First-principles data

Within DFT (PBEsol), the neutral point defect Va_Ga (site 4 of 4) in Ga4Al3AsSb6 (P1, no. 1) (42-atom supercell, referenced to the pure elements) is found to have a formation energy of 2.1 eV. Within DFT (r2SCAN), the point defect S_I in CsH2I (Pmmn, no. 59) (1 out of 8) is found to have a lattice constant a of 5.427 Å, a lattice constant b of 5.616 Å, a lattice constant c of 8.152 Å, a mean distance from the doped site to its 2 nearest neighbours of 2.646 Å and a change in volume per atom of -1.793 %. Within DFT (PBEsol), KBa2SbO (C2/m, no. 12) (remark: doubtful: the gap is so narrow that the bands may be inverted) is found to have an electron effective mass of 0.08 m_e. Within DFT (r2SCAN), TiRuFeGe (F-43m, no. 216) is found to have a formation energy of -0.5 eV/atom. Sc4Nb6Ge5As (P1) (middle pair) was studied in DFT (r2SCAN), where its shortest distance between the two As atoms equals 4.055 Å. Within HISS, the (100) surface of SrCuSF (P4/nmm, no. 129) (17.5 Å thick layer) is found to have a calculated band gap of 3.0 eV. When bulk SrCuSF (P4/nmm) is measured, the band gap is 3.1 eV. Within LAK, AgCu2AsSe4 (Fmm2) is found to have a calculated band gap of 0.0 eV. The point defect C_P in CsRbCd2P2 (P-3m1, no. 164) (1 out of 8) was studied in r2SCAN+rVV10 (remark: doubtful: the moment doesn't fit the electron count, so bands are partly filled on this k-mesh), where its net spin moment of the cell equals 0.545 μB and its largest spin moment on one atom equals 0.142 μB.